{"formula": "HgMg₃S₂Se₂", "sg": "P3m1, #156", "case": "(11-20) surface plane, 8.3 Å film", "xc": "DFT (PBEsol)", "VBM depth below vacuum [eV]": 6.1}
{"formula": "wurtzite GaAs", "sg": "P63mc", "case": "(11-20) surface, 12.0 Å film", "measured": "GaAs (F-43m): ionisation energy 5.4 eV (clean surface prepared in UHV, approximate)", "xc": "PBE+D3", "VBM depth below vacuum [eV]": 4.9}
{"formula": "Cu3In2AlO6", "sg": "C2/m", "case": "(010) surface, 9.6 Å film", "xc": "DFT-LDA", "VBM depth below vacuum [eV]": 4.7}
{"formula": "In₂SeS", "sg": "R3m, #160", "case": "two-dimensional structure, 4 layers", "xc": "PBE0@PBE", "remark": "doubtful", "VBM depth below vacuum [eV]": 6.0}
{"formula": "zinc-blende GaP", "sg": "F-43m", "case": "(110) surface, 9.6 Å film", "measured": "ionisation energy 6.01 eV ((110) face)", "xc": "DFT-LDA", "VBM depth below vacuum [eV]": 5.4}
{"formula": "YScN₂", "sg": "C2/m, #12", "case": "(010) surface plane, 5.0 Å film", "xc": "DFT-LDA", "VBM depth below vacuum [eV]": 3.0}
{"formula": "4H-carborundum", "case": "(10-10) surface plane, 10.7 Å film, hydrogen-capped", "xc": "DFT (PBEsol)", "VBM depth below vacuum [eV]": 5.0}
{"formula": "vacancy-ordered double perovskite rubidium hexachlorostannate(IV)", "case": "(111) surface plane, 5.8 Å film", "xc": "PBE0@PBE", "VBM depth below vacuum [eV]": 8.3}
{"formula": "InAlPAs", "sg": "Pm, #6", "case": "(010) surface plane, 18.4 Å film", "xc": "PBE0@PBE", "VBM depth below vacuum [eV]": 5.9}
{"formula": "xenotime yttrium(III) phosphate", "sg": "I4₁/amd, #141", "case": "(110) surface plane, 12.2 Å film", "xc": "r²SCAN+rVV10", "VBM depth below vacuum [eV]": 7.7}
{"formula": "Ga₂CS", "sg": "R3m, #160", "case": "(11-20) surface plane, 5.3 Å film", "xc": "HSE06@PBE", "VBM depth below vacuum [eV]": 5.4}
{"formula": "MoSeTe", "sg": "R3m, #160", "case": "two-dimensional structure, 2 layers", "xc": "PBE+rVV10L", "remark": "doubtful", "VBM depth below vacuum [eV]": 5.4}
{"formula": "chalcopyrite CGSe", "case": "(110) surface plane, 8.0 Å film", "xc": "DFT-LDA", "VBM depth below vacuum [eV]": 5.3}
{"formula": "Cd₂ZnSTe₂", "sg": "Imm2, #44", "case": "(010) surface plane, 6.5 Å film", "xc": "DFT-LDA", "VBM depth below vacuum [eV]": 5.2}
{"formula": "InSb3SeS2Te3", "case": "sheet", "xc": "DFT (PBE)", "remark": "doubtful", "VBM depth below vacuum [eV]": 5.4}
{"formula": "CdHgTe₂", "sg": "R3m, #160", "case": "(11-20) surface plane, 9.4 Å film", "xc": "revTPSS", "VBM depth below vacuum [eV]": 5.2}
{"formula": "CdO", "sg": "Fm-3m", "case": "(001) surface, 9.4 Å film", "xc": "r²SCAN+D3(BJ)", "VBM depth below vacuum [eV]": 5.0}
{"formula": "Ta₂O₅ (ditantalum pentoxide)", "sg": "Cmmm, #65", "case": "(010) surface plane, 19.5 Å film", "xc": "r2SCAN meta-GGA", "VBM depth below vacuum [eV]": 5.9}
{"formula": "BN (boron nitride)", "sg": "Fmm2, #42", "case": "two-dimensional structure, 4 layers", "xc": "revPBE", "VBM depth below vacuum [eV]": 5.6}
{"formula": "Bi₂O₃ (bismuth sesquioxide)", "sg": "R-3c, #167", "case": "(0001) surface plane, 4.6 Å film", "xc": "PBE+D3(BJ)", "VBM depth below vacuum [eV]": 4.6}
{"formula": "tetradymite-type Sb₂SeTe₂", "sg": "R-3m, #166", "case": "two-dimensional structure, 1 layer", "xc": "HSE06 hybrid DFT", "VBM depth below vacuum [eV]": 5.1}
{"formula": "Cd2ZnS2Se", "sg": "I-4m2", "case": "(100) surface, 8.1 Å film", "xc": "DFT-LDA", "VBM depth below vacuum [eV]": 5.9}
{"formula": "2H-WSSe", "case": "two-dimensional structure, 2 layers", "xc": "AM05", "remark": "doubtful", "VBM depth below vacuum [eV]": 5.6}
{"formula": "SnS2", "case": "As substituting for S in a sheet, 1 in 24", "xc": "HSE06+D3(BJ)", "remark": "doubtful", "VBM depth below vacuum [eV]": 6.8}
{"formula": "In3Ga2P3As2", "sg": "Cm", "case": "(010) surface, 8.3 Å film", "xc": "HSE06@PBE", "VBM depth below vacuum [eV]": 5.5}
{"formula": "Ga₃P₂As", "sg": "P3m1, #156", "case": "(11-20) surface plane, 3.9 Å film", "xc": "HSE06@PBE", "VBM depth below vacuum [eV]": 5.9}
{"formula": "AgCuSnSe₃", "sg": "Cm, #8", "case": "(010) surface plane, 4.1 Å film", "xc": "DFT (PBE)", "VBM depth below vacuum [eV]": 5.1}
{"formula": "CsPbBr₃ (caesium lead bromide)", "sg": "I4/mcm, #140", "case": "(100) surface plane, 12.5 Å film", "measured": "CsPbBr3 (perovskite, Pnma): ionisation energy 5.5 eV (film, ultraviolet photoelectron spectroscopy)", "xc": "DFT-LDA", "VBM depth below vacuum [eV]": 6.3}
{"formula": "Ag₅Cl₃Br₂", "sg": "Immm, #71", "case": "(100) surface plane, 5.9 Å film", "xc": "DFT-LDA", "VBM depth below vacuum [eV]": 5.7}
{"formula": "ZrO2", "sg": "Pca21", "case": "(100) surface, 10.6 Å film", "xc": "DFT (PBE)", "VBM depth below vacuum [eV]": 7.1}
{"formula": "antifluorite disodium selenide", "sg": "Fm-3m, #225", "case": "(110) surface plane, 9.7 Å film", "xc": "DFT (PBE)", "VBM depth below vacuum [eV]": 4.6}
{"formula": "InGaAsSb", "sg": "R3m, #160", "case": "(11-20) surface plane, 8.8 Å film", "xc": "DFT (PBEsol)", "VBM depth below vacuum [eV]": 4.7}